## α-quartz-type GaAsO4
r2SCAN meta-GGA results
formation energy: -1.65 eV per atom
experimental value: formation enthalpy -240.6 kcal/mol, or -1.739 eV/atom (298 K)

## Ba2CuWO6 (C2/c)
r2SCAN meta-GGA results
formation energy: -2.49 eV per atom

## BiTe (Fm-3m)
DFT (PBE) results
formation energy: -0.07 eV per atom
experimental value: BiTe (P-3m1): formation enthalpy -34 kJ/mol (298 K, EMF of concentration cells)

## LuIr2Al (Fm-3m)
r2SCAN meta-GGA results
formation energy: -0.92 eV per atom

## NaVMoCl6 (R3)
r2SCAN+U results
formation energy: -1.51 eV per atom

## SrThBr6 (Pmma)
r2SCAN+rVV10 results
formation energy: -2.11 eV per atom

## NaBiS2 (R-3m)
HSE06+D3 results
formation energy: -0.87 eV per atom

## Li2Fe11Pd3N4 (Pmmm)
r2SCAN meta-GGA results
formation energy: -0.20 eV per atom

## Ru2FeGa (Fm-3m)
r2SCAN meta-GGA results
formation energy: -0.23 eV per atom

## CrCO3 (C2/c)
r2SCAN+U results
formation energy: -1.70 eV per atom

## Cs2PbI4 (Fd-3m)
DFT (PBE) results
formation energy: -1.13 eV per atom

## CaSO4 (I41/a)
HSE06 hybrid DFT results
formation energy: -2.23 eV per atom
experimental value: CaSO4 (Cmcm): formation enthalpy -1434 kJ/mol, or -2.477 eV/atom (high-temperature oxide melt solution calorimetry)

## RbF2 (I4/mmm)
r2SCAN meta-GGA results
formation energy: -2.00 eV per atom

## BaCuF4 (R-3)
r2SCAN meta-GGA results
formation energy: -3.00 eV per atom

## Li2CoO3 (C2/m)
r2SCAN+U+rVV10 results
formation energy: -1.67 eV per atom

## Li2Co(PO4)F (Pnma)
r2SCAN+U+rVV10 results
formation energy: -2.46 eV per atom

## KMnCrSe2 (I-4m2)
r2SCAN meta-GGA results
formation energy: -0.99 eV per atom

## TlBiSe2 (P63/mmc)
r2SCAN+rVV10 results
formation energy: -0.50 eV per atom

## Lu2MgO4 (Fd-3m)
r2SCANh results
formation energy: -3.49 eV per atom

## KTlSe2 (I-42d)
r2SCAN meta-GGA results
formation energy: -0.76 eV per atom

## Rb2CuTi2F12 (P21)
r2SCAN+U results
formation energy: -3.24 eV per atom

## AlOCl (Pca21)
r2SCAN+D4 results
formation energy: -2.65 eV per atom
experimental value: AlOCl (Pmmn): formation enthalpy -794.8 kJ/mol (powder, 298 K, solution calorimetry)

## Rb2CaH4 (I4/mmm)
r2SCAN+rVV10 results
formation energy: -0.45 eV per atom

## ReNi (Pmma)
r2SCAN meta-GGA results
formation energy: -0.02 eV per atom

## Cs2MnBr2Cl4 (I4/mmm)
r2SCAN+U+rVV10 results
formation energy: -1.59 eV per atom

## BaCa2Br6 (C2/c)
r2SCAN+rVV10 results
formation energy: -2.36 eV per atom

## Cu2Be (P-62m), nonmagnetic calculation
r2SCAN meta-GGA results
formation energy: -0.06 eV per atom

## Rb4Fe10O17 (P1)
r2SCAN meta-GGA results
formation energy: -1.70 eV per atom

## MoO(P2O7) (P1)
r2SCAN+U results
formation energy: -2.17 eV per atom

## Rb3Co4O8 (C2)
r2SCAN+U results
formation energy: -1.29 eV per atom

## Ti2Ni3Al (P-3m1)
DFT (PBE) results
formation energy: -0.53 eV per atom

## Ni3Pb2S2 (I213)
DFT (PBE) results
formation energy: -0.33 eV per atom